{"formula": "willemite-II trisilicon tetranitride", "sg": "I4̄3d", "xc": "DFT-HSE06", "calculated largest eigenvalue gap in the neighborhood of the Fermi level [eV]": 5.582, "calculated energy gap between occupied and unoccupied states [eV]": 5.582, "expt.": "Si3N4 (Fd-3m): band gap 5.05 eV"}
{"formula": "dilithium oxide", "sg": "Fm3̄m", "case": "Cd_Li, 1 out of 32", "xc": "DD-r²SCANH", "calculated largest eigenvalue gap in the neighborhood of the Fermi level [eV]": 4.522, "calculated energy gap between occupied and unoccupied states [eV]": 2.837, "net μ_spin per cell [Bohr magnetons]": 1, "highest spin magnetic moment among all atomic sites [Bohr magnetons]": 0.136, "expt.": "undoped Li2O (Fm-3m): band gap 8.0 eV"}
{"formula": "rubidium tetracyanoborate", "sg": "I4₁/a", "case": "v_Rb×, periodic cell with 40 atoms", "xc": "DFT-HSE06", "calculated largest eigenvalue gap in the neighborhood of the Fermi level [eV]": 7.333, "calculated energy gap between occupied and unoccupied states [eV]": 0.000, "net μ_spin per cell [Bohr magnetons]": 1, "highest spin magnetic moment among all atomic sites [Bohr magnetons]": 0.041}
{"formula": "HfSnS2Se2", "sg": "C2", "case": "neutral S-on-Sn antisite, 24-atom cell", "xc": "r²SCANh", "calculated largest eigenvalue gap in the neighborhood of the Fermi level [eV]": 0.683, "calculated energy gap between occupied and unoccupied states [eV]": 0.683}
{"formula": "MgLuAlO4", "sg": "R3m", "case": "neutral Mg-on-Al antisite, 28-atom cell", "xc": "HISS", "calculated largest eigenvalue gap in the neighborhood of the Fermi level [eV]": 6.072, "calculated energy gap between occupied and unoccupied states [eV]": 0.245, "net μ_spin per cell [Bohr magnetons]": 1, "highest spin magnetic moment among all atomic sites [Bohr magnetons]": 0.435}
{"formula": "Ba₃NF₃", "sg": "P2₁/m", "case": "Se_N, 1 out of 4", "xc": "DFT-r2SCAN", "calculated largest eigenvalue gap in the neighborhood of the Fermi level [eV]": 0.889, "calculated energy gap between occupied and unoccupied states [eV]": 0.133}
{"formula": "cubic antiperovskite Ca₃GeO", "sg": "Pm3̄m", "xc": "DFT-HSE06", "calculated largest eigenvalue gap in the neighborhood of the Fermi level [eV]": 0.545, "calculated energy gap between occupied and unoccupied states [eV]": 0.545, "expt.": "Ca3GeO (Imma): band gap 0.8 eV (powder, diffuse reflectance)"}
{"formula": "CsAgO", "sg": "I4/mmm", "case": "v_Cs×, periodic cell with 36 atoms", "xc": "DFT-HSE06", "calculated largest eigenvalue gap in the neighborhood of the Fermi level [eV]": 2.531, "calculated energy gap between occupied and unoccupied states [eV]": 0.112, "net μ_spin per cell [Bohr magnetons]": 1, "highest spin magnetic moment among all atomic sites [Bohr magnetons]": 0.200}
{"formula": "Cd₂HgTe₃", "sg": "P3m1", "case": "In_Cd (site 4 of 4), 1 out of 12", "xc": "DFT-HSE06", "calculated largest eigenvalue gap in the neighborhood of the Fermi level [eV]": 0.479, "calculated energy gap between occupied and unoccupied states [eV]": 0.000}
{"formula": "aureolin (K₃CoN₆O₁₂)", "case": "v_O×, periodic cell with 44 atoms", "xc": "DFT-PBEsol", "calculated largest eigenvalue gap in the neighborhood of the Fermi level [eV]": 1.103, "calculated energy gap between occupied and unoccupied states [eV]": 1.103}
{"formula": "ordered W₀.₂₅Mo₀.₇₅SSe", "sg": "Pmm2", "case": "Te_Se (next to 3 Mo), 1 out of 8", "xc": "TPSSh", "calculated largest eigenvalue gap in the neighborhood of the Fermi level [eV]": 1.268, "calculated energy gap between occupied and unoccupied states [eV]": 1.268}
{"formula": "ordered CdSe₀.₁₂₅Te₀.₈₇₅", "sg": "R3m", "case": "Cl_Te (site 5 of 7), 14.3% Cl doping", "xc": "r²SCAN+D4", "calculated largest eigenvalue gap in the neighborhood of the Fermi level [eV]": 0.271, "calculated energy gap between occupied and unoccupied states [eV]": 0.000}
{"formula": "ordered CuIn₀.₅Al₀.₅S₁.₅Se₀.₅", "sg": "P1", "case": "Mn_Cu (site 1 of 2), 1 out of 8", "xc": "DFT-r2SCAN", "calculated largest eigenvalue gap in the neighborhood of the Fermi level [eV]": 0.794, "calculated energy gap between occupied and unoccupied states [eV]": 0.000}
{"formula": "Sc₂CdSnO₆", "sg": "R3", "case": "v_Cd×, periodic cell with 40 atoms", "xc": "DFT-HSE06", "calculated largest eigenvalue gap in the neighborhood of the Fermi level [eV]": 3.314, "calculated energy gap between occupied and unoccupied states [eV]": 0.133, "net μ_spin per cell [Bohr magnetons]": 2, "highest spin magnetic moment among all atomic sites [Bohr magnetons]": 0.436}
{"formula": "ferroelectric LiNbO3", "sg": "R3c", "xc": "evGW@r²SCAN", "calculated largest eigenvalue gap in the neighborhood of the Fermi level [eV]": 5.833, "calculated energy gap between occupied and unoccupied states [eV]": 5.833, "expt.": "band gap 4.0 eV (trigonal)"}
{"formula": "Cs2KRhF6", "sg": "Fm-3m", "xc": "DFT-HSE06", "calculated largest eigenvalue gap in the neighborhood of the Fermi level [eV]": 4.643, "calculated energy gap between occupied and unoccupied states [eV]": 4.643}